When scandium orthoniobate (ScNbO₄) (space group Cmmm, orthorhombic) is calculated with MACE-MPA-0 (machine-learned potential), the volume is 12.3 Å³/atom.
When ordered In₀.₅Ga₀.₅N (space group Pmc2₁, orthorhombic) (under uniaxial strain of -1.5% in the [001] direction, other dimensions fixed) is calculated with DFT-PBE (remark: doubtful), the applied uniaxial stress (σ > 0 for tension) is -4.098 GPa.
When MgPb (space group P6̄m2, hexagonal) is calculated with DFT-PBEsol, the volume is 25.8 Å³/atom.
When barium manganese trioxide (BaMnO₃) (space group P6₃mc, hexagonal) ((0001)-plane biaxial strain: +0.75%) is calculated with DFT-PBEsol, the volume is 13.6 Å³/atom. When unstrained BaMnO3 (P63/mmc) is measured, the volume is 13.54 Å³/atom (diffraction).
When copper silver sulfide (AgCuS) (space group Cmcm, orthorhombic) is calculated with MACE-MPA-0+D3(BJ) (machine-learned potential), the G_Hill is 9.93 GPa, the VRH Young's modulus is 27.47 GPa, the Poisson's ratio from the Hill-averaged bulk and shear moduli is 0.383, the aggregate compressional wave velocity VP is 2.886 km s⁻¹, the speed of sound (shear waves, polycrystal) is 1.258 km s⁻¹ and the Debye temperature from elastic constants is 161.6 K.
When MnAl3O6 (space group R3) is calculated with DFT-PBE, the E_form is -2.62 eV/atom.
When a 2D sheet of germanium(II) sulfide (GeS) (-1.2% in-plane biaxial strain) is calculated with DFT-r2SCAN, the orientationally averaged effective hole mass (harmonic average) is 0.622 m0, the total energy per atom referenced to zero strain is 2.270 meV per atom and the average in-plane stress (tensile positive) is -0.682 N/m.
When NaAgGeO3 (space group Pmm2) is calculated with MACE-MPA-0 (machine-learned potential), the bulk modulus K is 56 GPa.
We ran DFT-PBEsol on FeCoNi (space group P3m1) (-2% uniaxial strain along [0001]) and found that its magnetization M is 1.54 Bohr magnetons per atom. In the lab, unstrained Fe0.333Co0.333Ni0.333 (alloy, Fm-3m) shows a saturation moment per atom of 1.702 μB (5 K, SQUID magnetometry).
When cubic tungstia ((001)-plane biaxial strain: -0.5%) is calculated with HSE06@PBE, the computed direct band gap is 3.248 eV. When unstrained WO3 (P21/c) is measured, the smallest direct gap is 3.5 eV (direct optical gap, photoelectrochemical).
We ran PW91 on ditantalum pentoxide (Ta₂O₅) (space group Cmmm, orthorhombic) (uniaxial strain ε = -3% along [100]) (remark: doubtful) and found that its electron effective mass m* is 0.57 m0.
We ran DFT-PBEsol on CaCdO₂ (space group Pmma, orthorhombic) (in the unit cell of CaPbO₂) and found that its largest normal-mode wavenumber at the simulation cell's Brillouin-zone center is 325.6 cm-1.